Simulation summary

4H-SiC, +1% biaxial strain parallel to (10-10), zero out-of-plane strain by PBE0@PBE -> calculated band gap 3.67 eV [experimental value: unstrained SiC (4H, P63mc): band gap = 3.26 eV (below 5 K)]
SbInSe2Te, sheet by HSE06 (remark: doubtful) -> electron affinity 3.90 eV
spinel Ni2MgO4 by LDA (remark: doubtful: it includes the strain energy of another functional's geometry) -> energy of formation -1.57 eV per atom
CaSe in #225, cell parameters taken from CaS by PBE -> mean distance to the nearest neighbour 2.858 Å, mean distance from the Se site to its 6 nearest neighbours 2.858 Å
ordered NbAs0.25P0.75 in #5, -1% uniaxial strain parallel to [010] by PBE (remark: doubtful) -> density of states within about 0.2 eV of the Fermi level 0.120 states/eV per atom
ordered Hf0.5Zr0.5O2 in #115, +0.8% (001) biaxial strain by PBE -> volume 11.5 Å³ per atom
InHgO in Cmme, at 9 GPa by PET-OMat-S (machine-learned potential) -> volume 18.1 Å³ per atom
cubic TiSrO3, -0.8% uniaxial strain parallel to [110] by LDA -> volume 11.4 Å³ per atom [experimental value: unstrained TiSrO3 (Pm-3m): volume = 11.91 Å³/atom (diffraction)]